Calculated properties

PET-OMAD-S (machine-learned potential) run on NaSn2As2 (R-3m), at 3 GPa finished: average volume per atom = 23.6 Å³ per atom [experimental value: NaSn2As2 (R-3m) at ambient pressure: volume 25.55 Å³/atom (diffraction)]
PET-MAD-S 1.6 (machine-learned potential) run on ordered Ta0.5Nb0.5Ru (P4mm, #99) finished: average volume per atom = 15.9 Å³ per atom